DFT results

We ran r2SCAN+D3(BJ) on Ta2NbAsSb2 (Amm2) and found that its D(E) averaged from about 0.2 eV below to about 0.2 eV above E_F is 0.180 states/eV per atom. We ran PBEsol on AgCu3Al4 (Cmmm) and found that its D(E) averaged from about 0.2 eV below to about 0.2 eV above E_F is 0.265 states/eV per atom. We ran MS-PBEl on CuAuSn (I4/mmm) and found that its D(E) averaged from about 0.2 eV below to about 0.2 eV above E_F is 0.286 states/eV per atom. When Pb4ZnS5 (I4) is calculated with HSE06, the average volume per atom is 25.0 Å³/atom. When ScInN2 (Pmmn) (under uniaxial strain of -2% in the [001] direction) is calculated with DD-r2SCANH, the computed E_g (direct) is 3.371 eV. We ran r2SCANh on AlN (Fm-3m) (pressure: 5 GPa) and found that its computed E_gap is 6.44 eV. Measurements on AlN (phase not stated) at ambient pressure find a band gap of 6.2 eV (298 K, second group's measurement, ±0.1 eV, optical absorption). We ran r2SCAN on InAl3N3Sb (P3m1) (remark: without LO-TO splitting) and found that its top zone-centre optical mode is 781 1/cm. When Ba3S2Se (P-3m1) is calculated with LDA, the average volume per atom is 32.2 Å³/atom. When TiIr (Cmmm) (+0.75% biaxial strain in the (001) plane) is calculated with r2SCAN, the average volume per atom is 15.0 Å³/atom. When unstrained TiIr (P4/mmm) is measured, the volume is 15.21 Å³/atom (diffraction). When RbAgNa2SeS (Imm2) (with the lattice vectors of RbKNa2SeS) is calculated with r2SCAN (remark: without LO-TO splitting), the top zone-centre optical mode is 245 1/cm. When K2Ag2TiSe4 (C222) is calculated with PBEsol, the incompressibility is 26 GPa. We ran BLYP on PdSnSe2 (R-3m) and found that its E_f is -0.23 eV/atom. We ran WC on Sc2Fe3Ir (R-3m) and found that its computed E_gap is 0.00 eV. When MnNi7 (Fm-3m) ((001) plane strained biaxially by -1.5%) is calculated with r2SCAN (remark: without LO-TO splitting), the top zone-centre optical mode is 330 1/cm. When Ca4Nb2O9 (P63/m) is calculated with PBEsol, the computed E_gap is 4.02 eV. We ran MACE-MPA-0 (machine-learned potential) on TiAuZn (P63/mmc) and found that its incompressibility is 128 GPa. We ran HSE06 on PbCd4TeSe4 (Cm) and found that its computed E_gap is 1.98 eV. When Ti3Pt4 (I4/mmm) (with the lattice vectors of Ti3Cu4) is calculated with r2SCAN+rVV10, the D(E) averaged from about 0.2 eV below to about 0.2 eV above E_F is 0.709 states/eV per atom. We ran PBEsol on SnPb5SiC (I-4) and found that its D(E) averaged from about 0.4 eV below to about 0.4 eV above E_F is 0.282 states/eV per atom and its frequency of the highest optical mode at Γ in the computed cell is 437.6 1/cm. When NbMo4 (R-3m) is calculated with HISS, the lowest zone-center optical phonon frequency (negative if imaginary) is 223.8 1/cm. We ran optB88-vdW on Cr2SnGe3 (Amm2) and found that its E_f is 0.24 eV/atom. We ran r2SCAN on Cu5Si (P-62m) (under uniaxial strain of -2% in the [11-20] direction) and found that its lowest zone-center optical phonon frequency (negative if imaginary) is 106.3 1/cm. We ran r2SCAN+D3(BJ) on Ti3S5Se (Cm) (with the lattice vectors of Hf3S5Se) and found that its lowest zone-center optical phonon frequency (negative if imaginary) is -76.67 1/cm. We ran PET-OMAD-S (machine-learned potential) on PtAlPb (F-43m) (remark: without LO-TO splitting) and found that its top zone-centre optical mode is 193 1/cm.